ordered Hf0.5Zr0.5O2 (space group Pc), neutral O-site vacancy (site 1 of 4), 24 atoms per supercell
functional: LDA
mean outward shift of the defect site's first shell of neighbours: -0.001 Å
largest shift of a host atom: 0.065 Å

2H-Si0.5Ge0.5
functional: PBE
remark: doubtful: it includes the strain energy of another functional's geometry
energy of formation: 0.05 eV/atom

ordered Zr0.5Ti0.5O2 (space group P2/c), (001) slab, slab thickness = 7.6 Å
functional: PBE+U
surface energy: 1.07 J/m2

ordered Sc0.5Al0.5N (space group I41/amd), (001) slab, slab thickness = 6.3 Å
functional: rev-vdW-DF2
calculated band gap: 1.45 eV

Cd1 Mg1 S4 Zn2 (space group P3m1), (11-20) slab, slab thickness = 9.9 Å
functional: PBE
electron affinity: 3.79 eV

Ca1 Mn1 O6 Sr1 Ti1 (space group Pmmm)
functional: LDA+U
largest spin moment on one atom: 2.771 μB

ordered Ba0.25Sr0.75Si2 (space group R32)
functional: PET-MAD-S 1.6 (machine-learned potential)
shear modulus (Hill average): 28.74 GPa
Young's modulus (Hill average): 74.08 GPa
highest zone-centre vibration of the computed cell: 391.2 cm⁻¹
energy of mixing from BaSi2 and SrSi2 in the P4332 structure: 1.571 meV/atom
Poisson's ratio (Hill average): 0.289
longitudinal speed of sound in a polycrystal: 5.160 km/s

argutite (GeO2), neutral native O interstitial, 24-atom supercell at -2% (001) epitaxial strain
functional: HSE06
calculated widest gap near the Fermi level: 3.369 eV
calculated gap between filled and empty levels: 3.369 eV
lab value: undoped GeO2 (rutile, P42/mnm): band gap = 4.68 eV (10 K, optical absorption)

ilmenite-type KSbO3, (11-20) slab, slab thickness = 11.0 Å
functional: HSE06
ionization energy: 7.48 eV

Co2 Fe5 Ni3 (space group P2/m), (110) slab, slab thickness = 6.4 Å
functional: PBEsol
net moment: 1.90 μB/atom

Br1 Mn1 P1 (space group Pca21), (100) slab, slab thickness = 5.8 Å
functional: PBE
remark: not the ground state
work function: 4.88 eV

S5 Se3 Sn2 Zr2 (space group Cm), neutral S-site vacancy (site 3 of 3), 24-site supercell, all Δμ = 0 relative to the elemental phases
functional: PBEsol
remark: doubtful
defect formation energy: 1.24 eV

cubic perovskite KMnF3 (space group Pm-3m)
functional: PBEsol
Poisson's ratio (Hill average): 0.327
longitudinal speed of sound in a polycrystal: 5.624 km/s
transverse speed of sound in a polycrystal: 2.850 km/s
elastic Debye temperature: 390.6 K
lab value: Poisson's ratio = 0.294 (cubic perovskite, 298 K, Hill average of single-crystal elastic constants, ultrasonic pulse), longitudinal speed of sound = 5.581 km/s (perovskite, single crystal, 298 K, Hill average of single-crystal constants, ultrasonic pulse), transverse speed of sound = 3.014 km/s (perovskite, single crystal, 298 K, Hill average of single-crystal constants, ultrasonic pulse), Debye temperature = 418 K (295 K, from elastic constants)

In2 N1 P1, (100) film, about 8 Å thick, orientation given in the ordered crystal's axes, with antimony in place of the outermost phosphorus
functional: HSEsol
calculated smallest direct gap: 1.683 eV

Be2 I1 P1 (space group R3m), sheet, 3L
functional: PBE+D3(BJ)
remark: doubtful: the gap is so narrow that the bands may be crossed or inverted
calculated band gap: 0.02 eV

Pd1 Pt1 Si1 (space group C2/m), (100) slab, slab thickness = 9.8 Å
functional: r²SCAN
remark: doubtful: it includes the strain energy of another functional's geometry
surface energy: 1.27 J/m2